{"formula": "ordered Sn0.875Si0.125", "sg": "P-43m, No. 215", "xc": "GGA-PBE", "atomic volume [Å³/atom]": 34}
{"formula": "fcc Ni", "xc": "GGA-PBE", "atomic volume [Å³/atom]": 11, "experimental value": "volume = 10.94 Å³/atom (diffraction)"}
{"formula": "RbAgF3", "sg": "I4/mcm, No. 140", "xc": "r²SCAN", "atomic volume [Å³/atom]": 17, "experimental value": "volume = 16.94 Å³/atom (diffraction)"}
{"formula": "L12 AgAu3", "sg": "Pm-3m, No. 221", "xc": "r²SCAN", "atomic volume [Å³/atom]": 17}
{"formula": "NaCuSe", "sg": "P4/nmm, No. 129", "xc": "GGA-PBEsol", "atomic volume [Å³/atom]": 18, "experimental value": "volume = 19.11 Å³/atom (diffraction)"}
{"formula": "Nb3TiO8", "sg": "Cmmm", "xc": "GGA-PBE", "atomic volume [Å³/atom]": 12}
{"formula": "AlCo", "sg": "P4/mmm, No. 123", "xc": "EAM (force field)", "atomic volume [Å³/atom]": 11}
{"formula": "Li3As", "sg": "P6/mmm, No. 191", "xc": "GGA-PBE", "atomic volume [Å³/atom]": 22, "experimental value": "Li3As (P63/mmc): volume = 16.27 Å³/atom (diffraction)"}
{"formula": "TiWAl", "sg": "Fmm2", "xc": "PET-OMat-S (machine-learned potential)", "atomic volume [Å³/atom]": 16}
{"formula": "LaB6", "sg": "Pm-3m, No. 221", "xc": "GGA-PBEsol", "atomic volume [Å³/atom]": 10, "experimental value": "volume = 10.26 Å³/atom (diffraction)"}
{"formula": "SnSiGe2", "sg": "P-4m2", "xc": "PET-MAD-S 1.6 (machine-learned potential)", "atomic volume [Å³/atom]": 25}
{"formula": "Ag3AuHg4Te4I4", "sg": "Pm, No. 6", "xc": "GGA-PBEsol", "atomic volume [Å³/atom]": 33}
{"formula": "elpasolite Rb2NaScF6", "xc": "GGA-PBEsol", "atomic volume [Å³/atom]": 16}
{"formula": "Rh2O3", "sg": "R-3c", "xc": "PET-OMAD-S+D3(BJ) (machine-learned potential)", "atomic volume [Å³/atom]": 10}
{"formula": "SnGeSb2Se2Te3", "sg": "Cm, No. 8", "xc": "LDA", "atomic volume [Å³/atom]": 29}
{"formula": "Ni6AlSb", "sg": "Pmm2, No. 25", "xc": "GGA-PBEsol", "atomic volume [Å³/atom]": 12}
{"formula": "diamond-cubic Ge", "xc": "GGA-PBEsol", "atomic volume [Å³/atom]": 23, "experimental value": "volume = 22.63 Å³/atom (298 K, diffraction)"}
{"formula": "MoW2Se3Te3", "sg": "Cm, No. 8", "xc": "r2SCAN+D3(BJ)", "atomic volume [Å³/atom]": 23}
{"formula": "ScGa2AlN4", "sg": "P-42m, No. 111", "xc": "GGA-PBE", "atomic volume [Å³/atom]": 12}
{"formula": "NiFe", "sg": "P-6m2", "xc": "PET-OMat-S (machine-learned potential)", "atomic volume [Å³/atom]": 10, "experimental value": "NiFe (P4/mmm): volume = 11.49 Å³/atom (diffraction)"}
{"formula": "LaLu3N4", "sg": "Pm-3m", "xc": "LDA", "atomic volume [Å³/atom]": 14}
{"formula": "IrPdSi2", "sg": "Pmn21, No. 31", "xc": "PET-MAD-S 1.6 (machine-learned potential)", "atomic volume [Å³/atom]": 14}
{"formula": "alpha-PbO2-type SnO2", "sg": "Pbcn, No. 60", "xc": "GGA-PBEsol", "atomic volume [Å³/atom]": 12, "experimental value": "SnO2 (P42/mnm): volume = 11.91 Å³/atom (diffraction)"}
{"formula": "D019 YAl3", "sg": "P63/mmc", "xc": "r²SCAN", "atomic volume [Å³/atom]": 20}